First-principles data

revTPSS gives a sheet of InSbSeTe2 (on the lattice of BiSbSeTe2) (remark: doubtful) an ionization potential of 5.11 eV.

DFT (PBE) gives 3C-SiC [F-43m] (+3% uniaxial strain parallel to [110]) a minimum optical phonon frequency ω_min at the Γ point (imaginary modes negative) of 737.2 cm-1, a ⟨ε_∞⟩ of 7.085 and a long-wavelength index of refraction (isotropic average) of 2.662. Experiment gives unstrained SiC (3C, F-43m) an electronic permittivity of 6.38 (infrared transmission). Experiment gives unstrained SiC (β (zincblende), F-43m) a refractive index of 2.64.

SevenNet-l3i5 (machine-learned potential) gives YLuF6 [P2/m] an isotropic shear modulus μ (Hill approximation) of 43.36 GPa, a Young's modulus (Voigt–Reuss–Hill average) of 112.1 GPa, an isotropic Poisson ratio (VRH) of 0.293, a longitudinal sound velocity v_l (polycrystalline) of 5.230 km s⁻¹, a polycrystalline transverse sound velocity of 2.829 km s⁻¹ and an elastic Debye temperature θ_D of 385.7 K.

MACE-MPA-0 (machine-learned potential) predicts that monoclinic C1 Ge1 O8 Si2 [C2] has an isotropic shear modulus μ (Hill approximation) of 41.55 GPa, a Young's modulus (Voigt–Reuss–Hill average) of 88.31 GPa, an isotropic Poisson ratio (VRH) of 0.063, a longitudinal sound velocity v_l (polycrystalline) of 5.472 km s⁻¹, a polycrystalline transverse sound velocity of 3.738 km s⁻¹ and an elastic Debye temperature θ_D of 522.4 K.

PET-OMat-S (machine-learned potential) gives orthorhombic Mo1 Pt2 Si3 [Pmc21] (+2% uniaxial strain parallel to [100]) a mean atomic volume of 15.1 Å³/atom. When unstrained Mo1 Pt2 Si3 (Pmc21) is measured, the volume is 14.57 Å³/atom (293 K, diffraction).

r2SCAN meta-GGA predicts that MoSiC2 [P63mc] has a DOS within ~0.2 eV of E_F of 0.407 states/eV per atom.

DFT (PBEsol) gives monoclinic Cd1 Ga4 Se8 Zn1 [C2] an effective mass of electrons of 0.13 mₑ.

rev-vdW-DF2 gives hexagonal I1 In2 P1 [P-6m2] an effective mass of electrons of 0.73 mₑ.